Calculated properties

PBE+D3 run on InAlS3 in R-3 finished: calculated smallest direct gap = 1.427 eV
PBE0@PBE run on monoclinic aluminum niobate, (100) surface plane, 17.5 Å film finished: electron affinity = 3.38 eV
DFT-PBEsol run on Ca4Sb2Se in P-6m2, (11-20) surface, 5.0 Å film finished: electron affinity = 2.38 eV
DFT-PBE run on Pt3Se2Te4 in Cm finished: lattice constant a = 12.72 Å, lattice constant b = 3.996 Å, lattice constant c = 8.786 Å, density = 9.362 g/cm³, mean distance to the nearest neighbour = 2.641 Å, β of the conventional cell = 95.24 °
DFT-PBEsol run on CrNiTe2 in Imm2, (010) surface, 17.1 Å film finished: density of states within about 0.2 eV of the Fermi level = 0.704 states/eV per atom, spin polarisation near the Fermi level = 17.19 %, largest spin moment on one atom = 4.026 μB
r²SCAN+D4 run on LaHg2 in P6/mmm, neutral La vacancy, under -1% of biaxial strain in the (0001) plane, 36-atom cell finished: density of states within about 0.4 eV of the Fermi level = 0.654 states/eV per atom
HSE06@PBE run on GaBAs2 in R3m finished: calculated widest gap near the Fermi level = 1.042 eV, calculated gap between filled and empty levels = 1.042 eV
PBE+D3(BJ) run on 3R-tungsten disulfide in R3m, neutral interstitial S (S_i), 36-atom cell, W-rich finished: formation energy = 5.58 eV
DFT-PBEsol run on Hg2ZnTe3 in Imm2, (010) surface plane, 13.8 Å film finished: ionization energy = 4.99 eV
DFT-PBEsol run on Ga2NP in Pmn21, (100) surface, 7.0 Å film finished: electron affinity = 3.72 eV
MACE-MPA-0 (machine-learned potential) run on MgZn5S3Se3 in P3m1, Al at the Zn position (AlZn) (site 1 of 5), 1 in 15 finished: substitution energy = -0.08 eV
DFT-PBE run on BiSb3Te4Se2, neutral Sb-on-Se antisite (SbSe) (site 2 of 2) in a sheet, 20-atom cell, from the pure elements (remark: doubtful) finished: formation energy = 1.09 eV
DFT-PBE run on MnCo in P-6m2, (11-20) surface plane, 4.9 Å film (remark: doubtful) finished: density of states within about 0.2 eV of the Fermi level = 1.990 states/eV per atom
Stillinger-Weber (force field) run on Cd4HgTe5 in I-4 finished: elastic constant C44 = 22.24 GPa
PET-OMat-S (machine-learned potential) run on CuRu3 in Pm-3m finished: bulk modulus = 246 GPa
DFT-PBEsol run on Mg14AgSb in P-6m2, neutral vacancy on the Mg sublattice (VMg) (next to 2 Ag and 10 Mg), 32-atom cell, from the pure elements (remark: doubtful) finished: formation energy = 0.66 eV
PET-OMat-S+D3(BJ) (machine-learned potential) run on ZnIn2Se4 in I-4 finished: volume = 26.7 Å³ per atom; vs experimental value: volume = 26.60 Å³/atom (diffraction)
SevenNet-l3i5 (machine-learned potential) run on FeO in P42/mmc, (101) surface, 4.8 Å film (remark: not the ground state) finished: surface energy = 0.67 J/m²
HSE06@PBE run on Ga6Te3Se2S, freestanding sheet (remark: doubtful) finished: ionization energy = 5.74 eV
RPBE run on Si2CGe in P3m1, Sb at the Si position (SbSi) (3-fold site), 1 in 18 (remark: doubtful: it includes the strain energy of another functional's geometry) finished: substitution energy = 0.45 eV
MACE-MPA-0 (machine-learned potential) run on MoAsI in R3m, sheet, 1 layer (remark: doubtful: it includes the strain energy of another functional's geometry) finished: formation energy = 0.14 eV per atom
DFT-PBEsol run on MoSiC2 in P63mc, (10-10) surface, 8.0 Å film finished: density of states within about 0.2 eV of the Fermi level = 0.400 states/eV per atom
PW91 run on ordered ZrTe0.5Se1.5, freestanding sheet (remark: doubtful) finished: work function = 5.06 eV
DFT (LDA) run on In2Ga4Se3S3 in Cm, sheet, 2 layers (remark: doubtful) finished: electron affinity = 4.68 eV